{"compound": "K2Se3", "space_group": "Cmc21", "method": "r²SCAN+rVV10", "crystallographic density Dx [g/cc]": 3.50, "signed distance to the hull of all other phases (positive above) [meV/atom]": -40, "cohesive energy [eV per atom]": 2.95, "measured": "density = 3.31 g/cm³ (directly measured, not X-ray density)"}
{"compound": "ScGa3H", "space_group": "Pm-3m", "method": "r2SCAN meta-GGA", "ΔEf [eV per atom]": -0.1}
{"compound": "Cs2Nd2(SeO3)(TeO3)I4", "space_group": "P1", "method": "HSE06 hybrid DFT", "remark": "4f levels left out", "computed bandgap energy [eV]": 4.1}
{"compound": "distorted rutile MoO2", "system": "(010) surface", "method": "r2SCAN meta-GGA", "vacuum work function [eV]": 5.5, "measured": "MoO2 (P21/c): work function = 5.9 eV (photoemission spectroscopy)"}
{"compound": "Al5GaTe9", "space_group": "Cm", "system": "gap: HSE06, wavelength: 589, thickness: 500", "method": "r²SCAN with independent particles and HSE06's gap, at long wavelengths", "static refractive index in the independent-particle approximation": 2.69, "independent-particle birefringence Δn in the long-wavelength limit": 0.076}
{"compound": "ZrB2", "space_group": "I41/amd", "method": "r2SCAN meta-GGA", "shear modulus μ [GPa]": 224, "modulus of elasticity in tension [GPa]": 515, "measured": "ZrB2 (P6/mmm): shear modulus = 231.7 GPa (single crystal, 300 K, rectangular parallelepiped resonance), Young's modulus = 500 GPa (298 K, common value for TiB2, ZrB2 and HfB2)"}
{"compound": "ordered Ge0.5Si0.5N", "space_group": "P3m1", "method": "r²SCAN+rVV10", "crystallographic density Dx [g/cc]": 4.24, "signed distance to the hull of all other phases (positive above) [meV/atom]": 472, "cohesive energy [eV per atom]": 4.99}
{"compound": "Ga3OCl5", "space_group": "P-1", "system": "(110) surface", "method": "r²SCAN+rVV10", "γ_surf [J m-2]": 0.1}
{"compound": "NbV3O10", "space_group": "Pc", "system": "gap: HSE06, wavelength: 248, period: 100, width: 27, height: 150", "method": "Meep, on r²SCAN+U with the gap of HSE06", "extinction ratio of the wire grid at 248 nm [dB]": 52.2, "TM transmittance of the wire-grid polarizer at 248 nm [%]": 49}
{"compound": "Nb4Zr2Hf2AgBa4Rb3O24", "space_group": "Cmm2", "method": "r2SCAN meta-GGA", "shear modulus μ [GPa]": 101, "modulus of elasticity in tension [GPa]": 252}
{"compound": "V2Ti2BeMgO8", "space_group": "C2221", "method": "r²SCANh", "ΔEf [eV per atom]": -3.0}
{"compound": "Ti5Cr4GeO18", "space_group": "P-1", "method": "r²SCAN+U", "shear modulus μ [GPa]": 108, "modulus of elasticity in tension [GPa]": 275}
{"compound": "La4SbO3SeF", "space_group": "P2", "system": "gap: HSE06, wavelength: 193, period: 100, width: 30, height: 150", "method": "Meep, on r²SCAN with the gap of HSE06", "extinction ratio of the wire grid at 193 nm [dB]": 28.6, "TM transmittance of the wire-grid polarizer at 193 nm [%]": 28}
{"compound": "Y3CNS", "space_group": "P3m1", "method": "HSEsol", "ΔEf [eV per atom]": -1.6}
{"compound": "SnAl2MgS5", "space_group": "P-3m1", "method": "r²SCAN+rVV10", "ΔEf [eV per atom]": -1.2}
{"compound": "Al6TeO12", "space_group": "R-3", "system": "temperature: 300, mass of: Te, mass: 54.0", "method": "Boltzmann equation in r²SCAN, with Te's mass set to 54", "relative coherence contribution to the lattice thermal conductivity at 300 K (BTE, r2SCAN, one element's mass changed) [%]": 3.12, "four-phonon contribution to the total scattering rate of heat-carrying phonons at 300 K with one element's mass modified (BTE, r2SCAN) [%]": 2.2, "phonon mean free path at 50% cumulative lattice thermal conductivity at 300 K (BTE, r2SCAN, one element's mass changed) [nm]": 50.3, "BTE-calculated LTC along the a axis at 300 K using r2SCAN with one element assigned a different mass [W m-1 K-1]": 25.33, "b-axis lattice thermal conductivity at 300 K (BTE, r2SCAN) with the atomic mass of one element changed [W m-1 K-1]": 25.33, "c-axis lattice thermal conductivity at 300 K from the Boltzmann transport equation in r2SCAN with the atomic mass of one element altered [W m-1 K-1]": 28.90}
{"compound": "KBa3Ti2Nb2O12", "space_group": "P-4m2", "method": "r2SCAN meta-GGA", "ΔEf [eV per atom]": -3.2}
{"compound": "Rh4Mo5Mg3", "space_group": "P4/mmm", "method": "r2SCAN meta-GGA", "shear modulus μ [GPa]": 84, "modulus of elasticity in tension [GPa]": 216}
{"compound": "TiTa2W3RuOs2Sn", "space_group": "P4/nmm", "method": "r²SCANh", "cell volume per atom [Å^3/atom]": 16}
{"compound": "Sn2In6Cd2AsP9", "space_group": "P1", "system": "(10-2) surface", "method": "r²SCAN+rVV10", "remark": "may be polar", "γ_surf [J m-2]": 0.9}
{"compound": "MgLiNa2B6C6", "space_group": "P312", "method": "DFT (PBEsol)", "ω_log [meV]": 62.9, "London penetration depth λL in the clean limit [nm]": 84, "superconducting coherence length in the clean limit [nm]": 15, "superconducting gap variation over the Fermi surface [%]": 112, "electron–phonon coupling constant times mean square phonon energy [meV²]": 4756}
{"compound": "Zr3B4N", "space_group": "R-3m", "method": "r2SCAN meta-GGA", "shear modulus μ [GPa]": 211, "modulus of elasticity in tension [GPa]": 492}
{"compound": "Cu3AsO3", "space_group": "I-43d", "method": "r²SCAN+U", "cell volume per atom [Å^3/atom]": 15}
{"compound": "Ra2PbTiO6", "space_group": "Fm-3m", "system": "(311) surface", "method": "r2SCAN meta-GGA", "γ_surf [J m-2]": 1.1}
{"compound": "L21 ZnNi2Ge", "method": "r²SCAN, from the Fermi surface", "average plasma frequency ωp [eV]": 6.94}
{"compound": "CuNOF4", "space_group": "I4cm", "method": "r²SCAN+U+rVV10", "crystallographic density Dx [g/cc]": 3.12, "signed distance to the hull of all other phases (positive above) [meV/atom]": 46}
{"compound": "Th4CN3", "space_group": "Pm-3m", "method": "r2SCAN meta-GGA", "a* − b*": -8.0}
{"compound": "ZnMg2As2", "space_group": "Ibca", "system": "ISPIN = 1", "method": "r²SCAN+rVV10", "cell volume per atom [Å^3/atom]": 22}
{"compound": "Hf4Sb3Te5", "space_group": "Pmm2", "method": "r²SCAN, with independent particles", "k_film(365 nm)": 2.59, "optical constant n of the film at a wavelength of 365 nm": 3.38}
{"compound": "ordered Cs2Te1.5S1.5", "space_group": "P21", "method": "r²SCAN+rVV10", "crystallographic density Dx [g/cc]": 4.39, "signed distance to the hull of all other phases (positive above) [meV/atom]": 17, "cohesive energy [eV per atom]": 2.98}
{"compound": "In2MgP12N22", "space_group": "Pm", "method": "r2SCAN meta-GGA", "cell volume per atom [Å^3/atom]": 13}
{"compound": "CrCaKO4F", "space_group": "C2/c", "method": "HSE06 hybrid DFT", "computed bandgap energy [eV]": 4.5}